Formula & Space group & Case & experiment & Functional & Remark & Result \\
\hline
Mo$_{2}$Zr Laves phase & - & (001) plane strained biaxially by +1.6%, remaining dimensions unchanged & - & GGA-PBEsol & without LO-TO splitting & highest optical phonon frequency at Γ 312 cm-1 \\
Zr$_{2}$BiLiO$_{6}$ & P4/mmm & - & - & mBJ & - & electron effective mass m* 0.64 m_e \\
InS & C2/m & +1% biaxial strain in the (001) plane, other dimensions held & - & r2SCAN+rVV10 & - & frequency of the lowest Γ-point optical mode (negative values denote imaginary frequencies) 64.49 cm-1 \\
antiperovskite RhFe$_{3}$N & Pm$\bar{3}$m & (001) plane strained biaxially by +1%, remaining dimensions unchanged & unstrained RhFe3N (Pm-3m): net moment 1.66 μB/atom (from the saturation magnetisation) & r²SCAN & - & net spin moment 1.9 μB/atom \\
Al$_{4}$As$_{3}$N & P$\bar{4}$3m & - & - & GGA-PBEsol & - & mean atomic volume 19 Å3/atom \\
MoCrN$_{2}$ & P$\bar{3}$m1 & - & - & rSCAN & doubtful: it includes the strain energy of another functional's geometry & ΔE$_{f}$ -0.5 eV atom⁻¹ \\
ZrSi$_{3}$C$_{2}$Ge$_{2}$ & Cm & - & - & MACE-MPA-0 (machine-learned potential) & - & K$_{0}$ 99 GPa \\
ordered Hf$_{0.25}$Zr$_{0.75}$O$_{2}$ & C222 & under biaxial strain of +0.75% in the (001) plane & - & GGA-PBE & - & maximum distance from Hf to its first-shell neighbors 2.157 Å; (001) out-of-plane strain -0.937 % \\